Computed values

According to MACE-MPA-0 (machine-learned potential), orthorhombic ordered Hf₀.₂₅Zr₀.₅Ti₀.₂₅O₂ [No. 21] (uniaxial strain ε = -3% along [100]) has an atomic volume of 14 A^3/atom. At the PET-OMAD-S (machine-learned potential) level, orthorhombic hafnium germanate [No. 65] shows an atomic volume of 11 A^3/atom. Experiment gives HfGeO4 (I41/a) a volume of 10.34 Å³/atom (diffraction). At the GGA-PBE level, tetragonal InPS₄ [No. 82] (+1% (001) biaxial strain) shows an atomic volume of 26 A^3/atom. As measured, unstrained InPS4 (I-4) has a volume of 23.87 Å³/atom (diffraction). At the GGA-PBEsol level, Sr5CaSnGeO2 [Amm2] shows an atomic volume of 25 A^3/atom. According to GGA-PBE, trigonal scandium copper indium oxide ScCu₂InO₄ [No. 164] (-2% (0001) biaxial strain) has an atomic volume of 13 A^3/atom. At the GGA-PBEsol level, cubic lithium tungsten oxide [No. 227] (+1.2% (001) biaxial strain) shows an atomic volume of 11 A^3/atom. In experiments on unstrained Li2WO4 (C2/c), the volume is 10.36 Å³/atom (diffraction). According to SevenNet-0 (machine-learned potential), InAlO3 [R32] (+0.75% uniaxial strain along [0001]) has an atomic volume of 11 A^3/atom. At the GGA-PBE level, quartz (silicon dioxide) [No. 154] (at 1.5 GPa) shows an atomic volume of 13 A^3/atom. When SiO2 (P3221) at ambient pressure is measured, the volume is 12.56 Å³/atom (diffraction). At the GGA-PBEsol level, monoclinic GaInO₃ (uniaxial strain ε = -1.5% along [010]) shows an atomic volume of 12 A^3/atom. Experiment gives unstrained GaInO3 (P63/mmc) a volume of 11.42 Å³/atom (diffraction). According to PBE+D3(BJ), Hf4Se5Te3 [Cm] (Cm order with 33% unlike pairs) has an atomic volume of 26 A^3/atom. According to GGA-PBE, tetragonal FeMn₂CSn [No. 123] has an atomic volume of 12 A^3/atom. At the r2SCAN+D3(BJ) level, 312 MAX phase Ti₃C₂Ge shows an atomic volume of 12 A^3/atom. At the rVV10 level, tetragonal ordered Cd₁.₅Mg₀.₅SnO₃ [No. 99] (at 1.5 GPa) shows an atomic volume of 16 A^3/atom. According to GGA-PBE, orthorhombic BiCuTeSe [No. 26] (+3% (100) biaxial strain) has an atomic volume of 31 A^3/atom. According to PBEsol+D3(BJ), Cd [Fm-3m] (at 8 GPa) has an atomic volume of 18 A^3/atom. When Cd (P63/mmc) at ambient pressure is measured, the volume is 21.59 Å³/atom (diffraction). According to EDIP (force field), hexagonal diamond silicon [No. 194] has an atomic volume of 20 A^3/atom. Experimentally, Si (Fd-3m) has a volume of 20.02 Å³/atom (298 K, diffraction).